DFT results

| Crystal | Symmetry | System | Method | Remark | Result | expt. |
|---|---|---|---|---|---|---|
| tetragonal RuSrO$_4$ | I4$_1$/a, #88 | absolute temperature 300 K | r2SCAN | - | lattice thermal conductivity κ$_L$ of an individual 100 nm crystallite along the a axis 1.6 W/(m·K); single-grain lattice thermal conductivity κ$_l$ (b axis, 100 nm grain) 1.6 W/(m·K); lattice thermal conductivity κ$_L$ of an individual 100 nm crystallite along the c axis 1.5 W/(m·K) | - |
| Ba2GeO4 | P21/c | at 300 K | r2SCAN | - | wavenumber below which modes carry 50% of the heat in a polycrystal with 100 nm grains 44 cm-1; wavenumber below which modes carry 90% of the heat in a polycrystal with 100 nm grains 352 cm-1 | - |
| antiperovskite BiSr$_3$N | - | free carriers (electrons) | HSE06 with spin–orbit coupling | - | thermoelectric power (TEP) at 600 K with doping of 1e+18 per cubic centimetre -491 μV K⁻¹; thermoelectric power (TEP) at 600 K with doping of 1e+19 per cubic centimetre -305 μV K⁻¹; thermoelectric power (TEP) at 600 K with doping of 1e+20 per cubic centimetre -137 μV K⁻¹ | - |
| BaCaMgAs2 | Cmc21 | - | r2SCAN and r2SCAN+rVV10 | signs depend on the cell's orientation | r$_{33}$^ion 1.60 pm/V; r$_{23}$^ion -0.87 pm/V; r$_{42}$^ion -0.85 pm/V; r$_{13}$^ion -1.01 pm/V; r$_{51}$^ion -0.25 pm/V | - |
| Ga(SO4)F | P-1 | T = 300 K | r2SCAN | - | phonon frequency at which cumulative κ$_{lat}$ reaches 50% of the total 75 cm-1; phonon frequency at which cumulative κ$_{lat}$ reaches 90% of the total 217 cm-1 | - |
| orthorhombic MgCaSrAsP | Cmc2$_1$, #36 | - | r2SCAN+rVV10 | without LO-TO splitting | highest-frequency Γ mode without LO–TO splitting 342 cm-1 | - |
| triclinic MnSb$_2$F$_{12}$ | P-1, #2 | - | PBEsol+U | without LO-TO splitting | highest-frequency Γ mode without LO–TO splitting 681 cm-1 | - |
| trigonal Al$_2$InF$_9$ | P321, #150 | - | r2SCAN | - | max. thickness-shear k² 5.2 %; maximum e$_{31}$,f of a clamped film 0.35 C/m²; energy harvesting figure of merit in the optimum orientation 2.8 GPa | - |
| MnP-type FeAs | - | - | r2SCAN | - | mean atomic volume 14 Å³/atom | volume 13.81 Å³/atom (diffraction) |
| monoclinic Pd$_4$Zr$_3$As$_4$ | Pm, #6 | hole transport | HSE06 with spin–orbit coupling | - | thermoelectric power (TEP) at 900 K with doping of 1e+18 per cubic centimetre -3 μV K⁻¹; thermoelectric power (TEP) at 900 K with doping of 1e+19 per cubic centimetre -2 μV K⁻¹; thermoelectric power (TEP) at 900 K with doping of 1e+20 per cubic centimetre 2 μV K⁻¹; thermoelectric power (TEP) at 900 K with doping of 1e+21 per cubic centimetre 32 μV K⁻¹ | - |
| rhombohedral NiCa$_4$O$_6$ | R-3c, #167 | - | r2SCAN+U | - | low-frequency dielectric constant 16 | - |
| half-Heusler BiRhHf | - | - | r2SCAN | without LO-TO splitting | highest-frequency Γ mode without LO–TO splitting 185 cm-1 | - |
| KPrO2 | R-3m | holes | HSE06 | - | thermoelectric power (TEP) at 600 K with doping of 1e+18 per cubic centimetre 908 μV K⁻¹; thermoelectric power (TEP) at 600 K with doping of 1e+19 per cubic centimetre 710 μV K⁻¹; thermoelectric power (TEP) at 600 K with doping of 1e+20 per cubic centimetre 512 μV K⁻¹; thermoelectric power (TEP) at 600 K with doping of 1e+21 per cubic centimetre 315 μV K⁻¹ | - |
| C2H8B2F6LiNO | Cmcm | - | r2SCAN+rVV10 | - | avg. on-site spring constant k of F 227 N/m | - |
| monoclinic TaGaCaO$_5$ | C2/c, #15 | free carriers (electrons) | r2SCAN with spin–orbit coupling | - | thermoelectric power (TEP) at 600 K with doping of 1e+18 per cubic centimetre -608 μV K⁻¹; thermoelectric power (TEP) at 600 K with doping of 1e+19 per cubic centimetre -411 μV K⁻¹; thermoelectric power (TEP) at 600 K with doping of 1e+20 per cubic centimetre -229 μV K⁻¹; thermoelectric power (TEP) at 600 K with doping of 1e+21 per cubic centimetre -116 μV K⁻¹ | - |
| orthorhombic GaSm$_3$O$_6$ | Cmc2$_1$, #36 | - | r2SCAN | - | √⟨u²⟩ per Cartesian component for Sm at 0 K 0.031 Å; √⟨u²⟩ per Cartesian component for Ga at 0 K 0.037 Å; √⟨u²⟩ per Cartesian component for O at 0 K 0.055 Å | - |